* orthorhombic Sr2Pt3 in Cmce, (021) facet: r2SCAN surface energy per unit area 0.97 J/m2
* monoclinic Li3Zn2SbO6 in C2/m: r2SCAN+rVV10 shear modulus G 65 GPa, modulus of elasticity in tension 165 GPa
* tetragonal TiCo2Al5 in I4/mmm, (001) facet: RPBE energy of oxygen adsorption with the revised Perdew–Burke–Ernzerhof (RPBE) functional -1.58 eV, energy of carbon adsorption with the revised Perdew–Burke–Ernzerhof (RPBE) functional 0.76 eV, carbon adsorption energy minus oxygen adsorption energy calculated with the RPBE functional 2.344 eV
* cubic TaW7 in Im-3m, oxygen interstitial: BEEF-vdW O binding energy (one added atom) -0.48 eV, ΔV_rel(O_i) 10.0 Å³, total magnetic moment of the cell with one extra O atom relative to the pristine cell 0.00 μB
* tetragonal ThNiSi in I41md, (103) facet, nonmagnetic calculation: r2SCAN surface energy per unit area 1.62 J/m2
* hexagonal HfZrAu2Ga2 in P-6m2, (0001) facet: r2SCAN r2SCAN molecular adsorption energy of NH3 -1.51 eV
* Co3Pd5 in P4/mmm: r2SCAN shear modulus G 65 GPa, modulus of elasticity in tension 175 GPa
* orthorhombic LaMg2Ni in Cmcm, (130) facet, nonmagnetic calculation: r2SCAN work function Φ 3.25 eV
* orthorhombic FeGaO3 in Pna21: r2SCAN+U net magnetization 0.00 Bohr magnetons per atom [observed: saturation moment per atom 0.09 μB (orthorhombic Pc2_1n, ceramic, 5 K, vibrating sample magnetometry)]
* gray antimony (Sb), (0001) facet: r2SCAN (remark: on (0001)) H2O dissociation barrier relative to the adsorbed molecule at the r2SCAN level 1.76 eV, H2O dissociation barrier starting from the gas-phase molecule at the r2SCAN level 1.64 eV, r²SCAN co-adsorption energy of adjacent H2O fragments 1.31 eV, ETS for H2O dissociation in r2SCAN 1.639 eV
* monoclinic Sb3Se4 in C2/m: r2SCAN+D4 net magnetization 0.00 Bohr magnetons per atom
* rhombohedral InGaAsP in R3m, (10-11) facet: r2SCAN surface energy per unit area 0.86 J/m2
* rhombohedral Sr5Cr5O14 in R-3m: r2SCAN+rVV10 maximum local moment m_max 2.23 μB, spontaneous magnetization 0.00 T, unsigned degree of spin polarisation at EF 88 %, min(E_non-FM) − EFM -84 meV per magnetic atom
* orthorhombic Ni2Se in Cmcm: r2SCAN+rVV10 volumetric mass density 7.08 g/cm^3, decomposition energy (negative if stable) 64 meV/atom, crystal binding energy relative to isolated atoms 4.36 eV per atom, electronic density of states at the Fermi level N(EF) 0.68 per eV per atom
* rhombohedral Zr5C3N2 in R-3m, neutral missing nitrogen atom, in the nitrogen-rich limit: r2SCAN E_form 3.29 eV
* Ca2Mg(CO3)3 in P-3c1: r2SCAN+rVV10 net magnetization 0.00 Bohr magnetons per atom